DFT results

compound & space group & system & functional & remark & vacuum work function [eV] & measured \\
\hline
epsilon-TaN (10-10) surface & P-62m & 16.5 Å thin film & DFT-PBEsol & - & 4.45 & TaN (phase not stated): work function = 4.3 eV (film, approximate, gate metal) \\
NbC (11-20) surface & P6$_{3}$/mmc & 4.7 Å thin film & DFT-PBE & - & 4.12 & NbC (Fm-3m): work function = 4.02 eV (298 K) \\
Ru3RhCo2Al6 & P2/m & (100) surface, 18.6 Å film & DFT-PBEsol & - & 4.85 & - \\
Al$_{3}$CuCoRu (0 1 0) surface & Amm2 & 4.1 Å thin film & DFT-PBE & - & 4.68 & - \\
Cu & - & (001) thin film, thickness ~11 Å, Pd replacing the outermost Cu atoms & DFT-PBE & - & 5.13 & - \\
Mo3TlSe3 & P63/m & (0001) surface, 6.7 Å film & WC & - & 4.31 & - \\
MoTiN$_{2}$ (10-10) surface & P-3m1 & 9.8 Å thin film & DFT-PBE & - & 4.23 & - \\
Ir (1 1 1) surface & - & 4.5 Å thin film & DFT-PBE & - & 5.44 & work function = 5.76 eV (fcc, (111) face, listed as experimental) \\
MoO$_{2}$ & - & (100) thin film, around 9 Å in thickness & PW91 & doubtful & 4.73 & - \\
MoS$_{2}$ & - & Sb at the S position in a sheet, 12.5% Sb substitution & DFT-PBEsol & doubtful & 5.17 & - \\
B20 CoGe & P213 & (001) surface, 6.9 Å film & DFT (r2SCAN) & - & 4.48 & - \\
WHfO$_{4}$ & - & (010) thin film, t$_{film}$ ≈ 10 Å, surface ∥ parent {110}_tet, S replacing the outermost O & DFT-PBE & - & 4.27 & - \\